DFT results

monoclinic ZrMo2IrSi4 [Pm, No. 6]
functional: PBE
electronic DOS in a window of about ±0.2 eV centered on the Fermi energy: 0.658 states/eV per atom
spin polarization ratio near the Fermi energy: -2.47 %
highest spin moment of any atom: 0.334 Bohr magnetons

Pb2BiSbS6 [C2/m]
functional: RPBE
remark: doubtful
electronic DOS in a window of about ±0.2 eV centered on the Fermi energy: 0.272 states/eV per atom

BiRuFe2O6 [R3]
functional: AM05
electronic DOS in a window of about ±0.2 eV centered on the Fermi energy: 0.531 states/eV per atom
spin polarization ratio near the Fermi energy: -82.39 %
highest spin moment of any atom: 3.592 Bohr magnetons

rhombohedral AuInSeTe [R3m, No. 160], +2.4% strain along [0001], no Poisson relaxation
functional: rVV10
electronic DOS in a window of about ±0.2 eV centered on the Fermi energy: 0.237 states/eV per atom
Fermi-surface average of vF: 4.353 10⁵ m/s

cubic BiSe [Fm-3m, No. 225]
functional: vdW-DF-C09
electronic DOS in a window of about ±0.2 eV centered on the Fermi energy: 0.744 states/eV per atom
E − E(P-3m1): 158.0 meV per atom

tetragonal YRu2P2 [I4/mmm, No. 139]
functional: r2SCAN
electronic DOS in a window of about ±0.2 eV centered on the Fermi energy: 0.343 states/eV per atom

hexagonal MnNi3B2C2 [P-6m2, No. 187]
functional: LDA
electronic DOS in a window of about ±0.2 eV centered on the Fermi energy: 0.607 states/eV per atom
spin polarization ratio near the Fermi energy: 3.96 %

orthorhombic Si2CGe [Pmn21, No. 31], ε_biax = +1.5% in the (001) plane
functional: GFN1-xTB (tight binding)
remark: doubtful: it relaxed to a cell whose proportions differ from the given one's by over 8%
electronic DOS in a window of about ±0.2 eV centered on the Fermi energy: 0.055 states/eV per atom
E(ε) − E(0): 6.086 meV per atom
mean in-plane stress (negative in compression): 3.972 GPa

Mn2CoNiGe2 [P-6m2]
functional: PBE
electronic DOS in a window of about ±0.2 eV centered on the Fermi energy: 0.741 states/eV per atom
spin polarization ratio near the Fermi energy: -17.99 %
highest spin moment of any atom: 2.597 Bohr magnetons

trigonal GaAlNAs [P3m1, No. 156]
functional: PBEsol
electronic DOS in a window of about ±0.2 eV centered on the Fermi energy: 0.144 states/eV per atom
Fermi-surface average of vF: 4.382 10⁵ m/s

L12 MnNi3, ε_biax = -1.5% in the (001) plane
functional: PBE
electronic DOS in a window of about ±0.2 eV centered on the Fermi energy: 0.989 states/eV per atom
Fermi-surface average of vF: 2.670 10⁵ m/s
spin polarization ratio near the Fermi energy: 1.59 %
highest spin moment of any atom: 3.144 Bohr magnetons
E(ε) − E(0): 4.220 meV per atom
mean in-plane stress (negative in compression): -3.910 GPa
observed: unstrained MnNi3 (Cu3Au type, ordered, Pm-3m): ordered moment = 3.18 μB (for Mn, 298 K, neutron diffraction)

trigonal TaC [P3m1, No. 156]
functional: TPSS
electronic DOS in a window of about ±0.2 eV centered on the Fermi energy: 0.445 states/eV per atom

EuTa2O6 [P4/mmm], -2.4% biaxial strain in the (001) plane
functional: PBE
electronic DOS in a window of about ±0.2 eV centered on the Fermi energy: 0.417 states/eV per atom
spin polarization ratio near the Fermi energy: 82.10 %
highest spin moment of any atom: 6.481 Bohr magnetons
E(ε) − E(0): 21.96 meV per atom
mean in-plane stress (negative in compression): -10.36 GPa

Mn2Co4SnSb [R-3m]
functional: r2SCAN
remark: doubtful
electronic DOS in a window of about ±0.2 eV centered on the Fermi energy: 0.218 states/eV per atom
spin polarization ratio near the Fermi energy: 93.10 %

rhombohedral Ga3Ge2 [R-3m, No. 166]
functional: r2SCAN+rVV10
electronic DOS in a window of about ±0.2 eV centered on the Fermi energy: 0.432 states/eV per atom

orthorhombic PtIrGeSi [Pmn21, No. 31], uniaxial [010] strain of +2%
functional: PBE
electronic DOS in a window of about ±0.2 eV centered on the Fermi energy: 0.186 states/eV per atom
E(ε) − E(0): 4.724 meV per atom
uniaxial stress σ (positive in tension): 4.628 GPa

CuPt-ordered InAs0.5Sb0.5, ε_biax = +1.6% in the (11-20) plane
functional: PBEsol
remark: doubtful
electronic DOS in a window of about ±0.2 eV centered on the Fermi energy: 0.040 states/eV per atom

cubic GaNi2Cu [Fm-3m, No. 225], at the lattice parameters of TiNi2Cu
functional: PBEsol
electronic DOS in a window of about ±0.2 eV centered on the Fermi energy: 0.603 states/eV per atom
Fermi-surface average of vF: 4.765 10⁵ m/s
highest spin moment of any atom: 0.000 Bohr magnetons

trigonal Ga4N3As [P3m1, No. 156]
functional: LDA
electronic DOS in a window of about ±0.2 eV centered on the Fermi energy: 0.132 states/eV per atom

CrB-type NiB
functional: PBEsol
electronic DOS in a window of about ±0.2 eV centered on the Fermi energy: 0.282 states/eV per atom
Fermi-surface average of vF: 4.810 10⁵ m/s

hexagonal ordered Sn0.5Ge0.5 [P63mc, No. 186]
functional: PBE+D3(BJ)
remark: doubtful
electronic DOS in a window of about ±0.2 eV centered on the Fermi energy: 0.039 states/eV per atom

orthorhombic Hf3Ru2CoAs3 [Amm2, No. 38], ε_biax = +1.5% in the (001) plane
functional: r2SCAN
electronic DOS in a window of about ±0.2 eV centered on the Fermi energy: 0.398 states/eV per atom

NbMoS4 [P-6m2]
functional: LDA
electronic DOS in a window of about ±0.2 eV centered on the Fermi energy: 0.427 states/eV per atom

hexagonal MnRhGe [P-62m, No. 189]
functional: PBEsol
electronic DOS in a window of about ±0.2 eV centered on the Fermi energy: 0.513 states/eV per atom
spin polarization ratio near the Fermi energy: -44.33 %
highest spin moment of any atom: 3.554 Bohr magnetons

Ru
functional: PBE
electronic DOS in a window of about ±0.2 eV centered on the Fermi energy: 0.844 states/eV per atom
Fermi-surface average of vF: 6.275 10⁵ m/s

Ni
functional: PBE
electronic DOS in a window of about ±0.2 eV centered on the Fermi energy: 1.603 states/eV per atom
Fermi-surface average of vF: 2.914 10⁵ m/s
spin polarization ratio near the Fermi energy: -78.65 %
highest spin moment of any atom: 0.647 Bohr magnetons
observed: ordered moment = 0.62 μB (for Ni, neutron scattering)

rhombohedral ordered Sn0.4Ge0.2Si0.4 [R3m, No. 160], ε_biax = +2% in the (0001) plane, all other strains zero
functional: LDA
electronic DOS in a window of about ±0.2 eV centered on the Fermi energy: 0.027 states/eV per atom
E(ε) − E(0): 9.968 meV per atom
mean in-plane stress (negative in compression): 3.036 GPa

cubic CaY [Pm-3m, No. 221]
functional: PBEsol
electronic DOS in a window of about ±0.2 eV centered on the Fermi energy: 1.692 states/eV per atom
Fermi-surface average of vF: 2.323 10⁵ m/s

cubic BaCd4La [F-43m, No. 216], uniaxial [001] strain of +1.5%
functional: r2SCAN
electronic DOS in a window of about ±0.2 eV centered on the Fermi energy: 0.625 states/eV per atom

trigonal LiGaSSe [P3m1, No. 156], at the lattice parameters of InGaSSe
functional: r2SCAN+rVV10
electronic DOS in a window of about ±0.2 eV centered on the Fermi energy: 0.252 states/eV per atom

tetragonal CaNaO2 [P4/mmm, No. 123]
functional: revPBE
electronic DOS in a window of about ±0.2 eV centered on the Fermi energy: 1.618 states/eV per atom
Fermi-surface average of vF: 0.988 10⁵ m/s

cubic Li3Cu [Pm-3m, No. 221]
functional: WC
electronic DOS in a window of about ±0.2 eV centered on the Fermi energy: 0.362 states/eV per atom
modulus of rigidity (Hill average): 13.01 GPa
E_VRH: 34.12 GPa
elastic modulus C11: 37.01 GPa
elastic modulus C12: 26.75 GPa
elastic modulus C44: 23.78 GPa